Calculated properties

Task: estimate the DFT-HSE06 result for calcium zinc antimonide (CaZn2Sb2) in P-3m1.
Answer: theoretical minimum direct band gap 0.49 eV and theoretical E_gap with SO coupling 0.24 eV
Measurements on it find a band gap of 0.26 eV (polycrystal, thermal gap from the Seebeck maximum).

Q: What does r2SCAN+rVV10 give for the (112) surface of nickel beryllium germanide (Ni4Be3Ge) in P4/mmm (NM calculation)?
A: The WF is 5.11 eV.